antifluorite potassium telluride (under an applied pressure of 4.5 GPa) was studied in PBEsol, where its isotropic Poisson ratio (VRH) equals 0.430, its isotropic aggregate VP equals 3.513 km s⁻¹, its shear sound speed (polycrystalline) equals 1.234 km s⁻¹ and its Debye temperature from elastic constants equals 126.5 K.
Within PBE, B1 calcium telluride is found to have an isotropic Poisson ratio (VRH) of 0.237, an isotropic aggregate VP of 4.022 km s⁻¹, a shear sound speed (polycrystalline) of 2.361 km s⁻¹ and a Debye temperature from elastic constants of 243.8 K.
Within r2SCAN, orthorhombic NbTiMo2 (space group Cmmm, orthorhombic) is found to have an isotropic Poisson ratio (VRH) of 0.358, an isotropic aggregate VP of 5.806 km s⁻¹, a shear sound speed (polycrystalline) of 2.727 km s⁻¹ and a Debye temperature from elastic constants of 360.8 K.
gallium arsenide (biaxial ε∥ = -4.5%, (111) plane) was studied in PBEsol, where its isotropic Poisson ratio (VRH) equals 0.294, its isotropic aggregate VP equals 5.193 km s⁻¹, its shear sound speed (polycrystalline) equals 2.804 km s⁻¹ and its Debye temperature from elastic constants equals 336.8 K. In experiments on unstrained GaAs (F-43m), the Poisson's ratio is 0.244 (isotropic average of measured elastic constants) and the transverse speed of sound is 3.35 km/s (single crystal, 300 K, piezoelectrically active shear mode). In experiments on unstrained GaAs (cubic, F-43m), the longitudinal speed of sound is 5.2 km/s. In experiments on unstrained GaAs (zincblende, F-43m), the Debye temperature is 344 K (300 K).
rock salt magnesium selenide was studied in PBEsol, where its isotropic Poisson ratio (VRH) equals 0.223, its isotropic aggregate VP equals 5.425 km s⁻¹, its shear sound speed (polycrystalline) equals 3.240 km s⁻¹ and its Debye temperature from elastic constants equals 391.9 K.
Within PBEsol, tetragonal BeZnS2 (space group P-4m2, tetragonal) (uniaxially strained by -0.5% along [100]) is found to have an isotropic Poisson ratio (VRH) of 0.277, an isotropic aggregate VP of 6.592 km s⁻¹, a shear sound speed (polycrystalline) of 3.660 km s⁻¹ and a Debye temperature from elastic constants of 476.7 K.
Within PBEsol, body-centered cubic sodium (bcc starting configuration) is found to have an isotropic Poisson ratio (VRH) of 0.339. In the lab, it shows a Poisson's ratio of 0.34 (bcc, 298 K, annealed).
Within PBEsol, Sr (space group Fm-3m) is found to have an isotropic Poisson ratio (VRH) of 0.276. When it is measured, the Poisson's ratio is 0.28 (fcc, polycrystal).